[r2SCAN] Pd4Ag3Ga (space group I4/mmm), (100) surface, 8.3 Å film: average nearest-neighbor distance ⟨d_NN⟩ = 2.644 Å, distance between the top and bottom atomic planes of the slab = 7.070 Å, closest atom–atom distance = 2.520 Å
[HSE06] Li4SrAs2 (space group R-3m), (11-20) surface, 10.9 Å film: electron affinity (EA) = 2.65 eV
[r2SCAN] MnFeB₃ (001) surface (space group Cmcm), slab thickness = 10.3 Å: average nearest-neighbor distance ⟨d_NN⟩ = 1.896 Å, distance between the top and bottom atomic planes of the slab = 8.945 Å, closest atom–atom distance = 1.653 Å
[HSE06] Cs2HfBr5I (space group I4mm): ΔE_f = -1.83 eV/atom
[vdW-DF3-opt1] AgF (space group P6₃/mmc): electronic density of states near the Fermi level (within about 0.2 eV) = 0.414 states/eV per atom, Fermi velocity averaged over the Fermi surface = 1.296 10⁵ m/s
[MACE-MPA-0 (machine-learned potential)] Cs₄K₃RbCd₈Sb₄As₄ (space group P1): mean atomic volume = 34.5 Å^3/atom
[HISS+SOC] BaHfAu₂Ga₂ (112̄0) surface (space group P6̄m2), slab thickness = 8.9 Å: electronic density of states near the Fermi level (within about 0.2 eV) = 0.486 states/eV per atom
[HSE12s] TaMo (space group I4/mmm): electronic density of states near the Fermi level (within about 0.4 eV) = 0.558 states/eV per atom
[LAK] Ga₅Al₃AsSb₇ (space group Pmm2), Cd_{Al} (site 2 of 3), site fraction 1/6 (remark: doubtful: it includes the strain energy of another functional's geometry): substitution energy = 0.84 eV
[HSE06] MgLaPd₂Ga (space group I4̄m2), Ge_{Ga}, site fraction 1/5: substitution energy = 0.13 eV
[MACE-MPA-0+D3(BJ) (machine-learned potential)] LiZrNiIn (space group F4̄3m), neutral V_{Ni}, 32-atom supercell, referenced to the pure elements: defect formation enthalpy ΔH_f = 2.21 eV
[LDA] W₂SnS₄Se₂, neutral V_{W} (next to 3 S and 3 Se) in a sheet, 27-atom supercell, referenced to the pure elements (remark: doubtful: it includes the strain energy of another functional's geometry): defect formation enthalpy ΔH_f = 4.56 eV
[r2SCAN] fergusonite LuTaO₄ (space group C2/c), P_{O} (4-fold site), P doping level: 3.12%: cell spin magnetic moment = 1 Bohr magnetons, maximum site-projected spin moment = 0.422 Bohr magnetons
[HSE06] Sc₃HfSn₂C₂ (112̄0) surface (space group P3m1), slab thickness = 8.3 Å (remark: doubtful: it includes the strain energy of another functional's geometry): surface formation energy = 1.82 J m-2
[r2SCAN+D3(BJ)] HfTe (space group P4/nmm): unit-cell parameter a = 3.701 Å, unit cell dimension c = 7.191 Å, calculated density = 10.32 g cm⁻³, average nearest-neighbor distance ⟨d_NN⟩ = 2.928 Å, mean interlayer distance = 7.191 Å
[HSE06] ZnAs₂ (space group P2₁/c), Cd_{Zn} (site 1 of 2), site fraction 1/16: theoretical maximum gap around the Fermi energy = 0.838 eV, theoretical HOMO-LUMO gap = 0.838 eV [experimental value: undoped ZnAs2 (monoclinic, P21/c): band gap = 1.05 eV (exciton optical spectroscopy)]
[HSE06] Nb₃GaC (space group Cmcm): electronic density of states near the Fermi level (within about 0.4 eV) = 0.349 states/eV per atom
[PBEsol] CaLa₂Au₆ (space group P6/mmm): bulk modulus B = 76 GPa
[r2SCAN+rVV10] Ba2Au3SnSb4 (space group C222), Y substituting for Ba, 1 in 6: electronic density of states near the Fermi level (within about 0.4 eV) = 0.296 states/eV per atom
[PBEsol] MoRu₂ (space group C2/m): electronic density of states near the Fermi level (within about 0.2 eV) = 0.830 states/eV per atom
[SevenNet-0 (machine-learned potential)] Co3Ni3Cu (space group R3m): G_H = 56.16 GPa, modulus of elasticity (Hill average) = 152.7 GPa, elastic stiffness coefficient c11 = 286.9 GPa, elastic stiffness coefficient c12 = 149.0 GPa, elastic stiffness coefficient c13 = 120.2 GPa, elastic stiffness coefficient c33 = 283.3 GPa
[r2SCAN+D3(BJ)] CdZn3Se2Te2 (space group Cm): theoretical band gap E_g = 1.13 eV
[HSE06] IrRhNi2Al4 (space group R-3m), (11-20) surface, 10.4 Å film: electronic density of states near the Fermi level (within about 0.2 eV) = 0.278 states/eV per atom
[SevenNet-0 (machine-learned potential)] Y₃Te₂Se (001) surface (space group I4/mmm), slab thickness = 9.1 Å: surface formation energy = 0.18 J m-2